Pb2SnSTe2 (Imm2, No. 44) / TM / mean atomic volume: 30 Å^3/atom
WC-type zirconium monosulfide / TM / mean atomic volume: 18 Å^3/atom; vs experimental value: ZrS (P4/nmm): volume 19.88 Å³/atom (diffraction)
ScCu2In3 (P6/mmm) / GGA-PBEsol / mean atomic volume: 19 Å^3/atom
Ca2Pd3Ag (R-3m, No. 166) / MACE-MPA-0 (machine-learned potential) / mean atomic volume: 20 Å^3/atom
Mg4SSe2Te (R3m) / GGA-PBEsol / mean atomic volume: 27 Å^3/atom
FeCu5Pt2 (I4/mmm, No. 139) / GGA-PBEsol (remark: not the ground state) / mean atomic volume: 12 Å^3/atom
α-Zn2V2O7 (C2/c), -0.5% uniaxial strain along [001] / r²SCAN / mean atomic volume: 13 Å^3/atom; vs experimental value: unstrained Zn2V2O7 (C2/m): volume 12.71 Å³/atom (diffraction)
WRuCoNi (Pmmm) / r²SCAN / mean atomic volume: 12 Å^3/atom
cubic cesium potassium antimonide, -1% biaxial strain in the (001) plane / BEEF-vdW / mean atomic volume: 43 Å^3/atom
Al2PSb (P3m1, No. 156), at 1 GPa / GAM / mean atomic volume: 25 Å^3/atom
CaMg5N2Bi2 (I4/mmm, No. 139) / GGA-PBEsol / mean atomic volume: 18 Å^3/atom
NaBa2SbO (P4/mmm, No. 123) / SCAN / mean atomic volume: 29 Å^3/atom
MgC2 (P42/mnm) / GGA-PBEsol / mean atomic volume: 13 Å^3/atom
Ti3InZn2 (P4/mmm, No. 123) / r²SCAN / mean atomic volume: 16 Å^3/atom
SrMgZn2 (R3m, No. 160) / optPBE-vdW / mean atomic volume: 26 Å^3/atom
TiRhAg2 (I4/mmm), at 1.5 GPa / GGA-PBEsol / mean atomic volume: 15 Å^3/atom